Crystal & Space group & System & Functional & Result & experiment \\
\hline
orthorhombic Pt-Ni-Al-Co compound Pt$_{4}$NiAl$_{2}$Co$_{3}$ & Amm2 & - & DFT (PBEsol) & a 3.642 Å; lattice constant b 3.763 Å; c lattice constant 18.79 Å; mass per unit volume 13.79 g/cc; mean nearest-neighbour (NN) spacing 2.563 Å & - \\
VPt3Zn2 & P4/mmm & - & r2SCAN meta-GGA & a 2.786 Å; c lattice constant 10.97 Å; mass per unit volume 14.96 g/cc; mean nearest-neighbour (NN) spacing 2.670 Å; shortest bond length from Pt to its first coordination sphere 2.667 Å; largest Pt–ligand distance in the first coordination shell 2.786 Å & - \\
tetragonal La-Ag-Au compound La$_{4}$Ag$_{3}$Au & P4/mmm & - & r2SCAN meta-GGA & a 3.811 Å; c lattice constant 15.15 Å; mass per unit volume 8.118 g/cc; mean nearest-neighbour (NN) spacing 3.274 Å; shortest bond length from Au to its first coordination sphere 3.254 Å; largest Au–ligand distance in the first coordination shell 3.254 Å & - \\
monoclinic Cr1 P1 Se3 & C2/m & - & rev-vdW-DF2 & a 6.361 Å; lattice constant b 10.90 Å; c lattice constant 6.639 Å; mass per unit volume 4.876 g/cc; mean nearest-neighbour (NN) spacing 2.387 Å; angle β between the conventional lattice vectors a and c 108.8 deg & - \\
orthorhombic Br1 Cl2 Li2 Rb1 & Immm & [010] axis strained uniaxially by +0.8% & HSE06 hybrid DFT & a 4.216 Å; lattice constant b 5.453 Å; c lattice constant 13.00 Å; mass per unit volume 2.779 g/cc; mean nearest-neighbour (NN) spacing 2.610 Å; shortest bond length from Rb to its first coordination sphere 3.446 Å & - \\
Ge3Se2S & Amm2 & +0.8% biaxial strain in the (001) plane & r2SCAN+rVV10 & a 3.750 Å; lattice constant b 9.091 Å; c lattice constant 8.195 Å; mass per unit volume 4.849 g/cc; mean nearest-neighbour (NN) spacing 2.501 Å; shortest bond length from Se to its first coordination sphere 2.511 Å & - \\
trigonal As2 Ga3 In1 Sb2 & P3m1 & [1$\bar{1}$00] axis strained uniaxially by +3.6% & r2SCAN meta-GGA & a 4.339 Å; c lattice constant 13.98 Å; mass per unit volume 5.354 g/cc; mean nearest-neighbour (NN) spacing 2.578 Å; shortest bond length from Sb to its first coordination sphere 2.629 Å; largest Sb–ligand distance in the first coordination shell 2.748 Å & - \\
monoclinic C$_{28}$H$_{22}$O$_{2}$S$_{4}$ & P2$_{1}$/c & 4 GPa & r2SCAN+D3(BJ) & a 10.03 Å; lattice constant b 5.076 Å; c lattice constant 19.88 Å; mass per unit volume 1.737 g/cc; mean nearest-neighbour (NN) spacing 1.188 Å; shortest bond length from C to its first coordination sphere 1.075 Å & C28H22O2S4 (P21/c): a = 10.771, b = 5.514, c = 20.877 Å (single crystal, 293 K, single-crystal X-ray diffraction, on the paper's own axes) \\